Simulation summary

When C₄PbSnTa₄ (space group P3m1) is calculated with MACE-MPA-0 (machine-learned potential) (remark: without LO-TO splitting), the highest-frequency Γ mode without LO–TO splitting is 563 cm⁻¹.
When AuGa₂ (space group Fm3̄m) is calculated with r2SCAN+D4, the volume per atom is 18.7 Å³/atom. In experiments on it, the volume is 18.57 Å³/atom (diffraction).
We ran HSE06+D3(BJ) on an ultrathin sheet of I₆PbSn (biaxial in-plane strain ε = +1.2%) and found that its calculated bandgap is 1.70 eV.
When rock-salt scandium nitride (strained +1.12% in shear between [110] and [001]) is calculated with PET-OMat-S (machine-learned potential), the lowest Γ-point phonon frequency excluding acoustic modes (imaginary reported as negative) is 275.9 cm⁻¹.
We ran PBEsol on SD-Li₂NO₂P (+2% isotropic strain within the (010) plane) and found that its electron band mass is 0.58 m₀.
We ran r2SCAN on NiAs-type nickel bismuthide ([0001] axis strained uniaxially by -1%) and found that its volume per atom is 19.2 Å³/atom.
We ran PBE0@PBE on Al₂NbO₈Ta (space group P2) and found that its calculated lowest direct band-gap energy E_dir is 6.269 eV.
When Br₂CdI₂Zn (space group Pmm2) is calculated with PET-OMAD-S+D3(BJ) (machine-learned potential) (remark: without LO-TO splitting), the highest-frequency Γ mode without LO–TO splitting is 219 cm⁻¹.
When Al₄As₄In₃P₃ (space group R3m) ([0001] axis strained uniaxially by +0.8%) is calculated with PBEsol, the energy difference ΔE with respect to the unstrained lattice is 0.554 meV/atom and the stress along the uniaxial loading direction (positive for tension) is 0.932 GPa.
When N₂ScY (space group P4/mmm) ([100] axis strained uniaxially by -1.5%) is calculated with HSE06 (remark: doubtful: the step to a band edge, which was taken from another method's bands, may not hold here), the calculated lowest direct band-gap energy E_dir is 0.906 eV.
When MoSe₄W (space group P6̄m2) (+2% isotropic strain within the (0001) plane) is calculated with GFN1-xTB (tight binding) (remark: doubtful: it relaxed to a cell whose proportions differ from the given one's by over 8%; without LO-TO splitting), the highest-frequency Γ mode without LO–TO splitting is 296 cm⁻¹.
When monoclinic lithium sulfate ([010] axis strained uniaxially by -0.75%) is calculated with PBEsol, the energy difference ΔE with respect to the unstrained lattice is 0.108 meV/atom and the stress along the uniaxial loading direction (positive for tension) is -0.386 GPa.
We ran SCAN on GeO₈Si₂W (space group Pmmm) (remark: doubtful: it includes the strain energy of another functional's geometry) and found that its heat of formation is -2.28 eV per atom.
When HfTiO4 (space group P-421m) is calculated with rev-vdW-DF2 (remark: doubtful), the electron band mass is 4.06 m₀.
We ran r2SCAN+rVV10 on PtSe₄Sn (space group P3̄m1) and found that its calculated bandgap is 0.18 eV.
When Al₂In₃N₆Sc (space group P3m1) ([0001] axis strained uniaxially by +1.5%) is calculated with PBEsol, the mean lateral strain ε_lat is -0.422 %.